With r2SCAN meta-GGA, we obtain for HoMoO4Cl [C2/m] a volume of 17.0 Å³/atom.
In the lab, HoNiO3 (Pnma) shows a volume of 10.60 Å³/atom (diffraction). Calculations on holmium nickelate [Pnma] with r²SCAN+U yield a volume of 10.5 Å³/atom.
With r²SCAN+rVV10, we obtain for Zr2Te3 [C2/m] a volume of 28.2 Å³/atom.
With r²SCAN+rVV10, we obtain for FrAuSiS$_3$ [C2/m] a volume of 28.6 Å³/atom.
With r2SCAN meta-GGA, we obtain for Y5PtZn4 [P4/mmm] a volume of 22.3 Å³/atom.
With r2SCAN meta-GGA, we obtain for Pt$_3$In$_5$Sn [C2/c] a volume of 21.9 Å³/atom.
With r2SCAN meta-GGA, we obtain for Ti$_2$GaGe$_3$ [Amm2] a volume of 15.9 Å³/atom.
With r2SCAN meta-GGA, we obtain for Li$_3$SmY$_2$Se$_6$ [C2/m] a volume of 23.6 Å³/atom.
With r²SCAN+rVV10, we obtain for C22H24Cl2Cu2F2N4O12 [P-1] a volume of 9.3 Å³/atom.
As measured, K2Mo2O7 (P-1) has a volume of 15.79 Å³/atom (diffraction). Calculations on K2Mo2O7 [C2/m] with r2SCAN meta-GGA yield a volume of 20.2 Å³/atom.
With r2SCAN meta-GGA, we obtain for MgRu2Al10 [Cmcm] a volume of 15.9 Å³/atom.
With r2SCAN meta-GGA, we obtain for Na$_4$Ga$_3$Ge$_3$O$_{12}$(BH$_4$) [P$\bar{4}$3n] a volume of 13.9 Å³/atom.
Calculations on Co$_{16}$Ni$_{13}$ [I$\bar{4}$3m] with r2SCAN meta-GGA yield a volume of 10.8 Å³/atom.
With r2SCAN meta-GGA, we obtain for RbGaSnF$_6$ [P3] a volume of 16.3 Å³/atom.
Calculations on LaNiPt$_2$ [R$\bar{3}$m] with r2SCAN meta-GGA yield a volume of 18.0 Å³/atom.
With r2SCAN meta-GGA, we obtain for Nb2V3Ge [R-3m] a volume of 15.0 Å³/atom.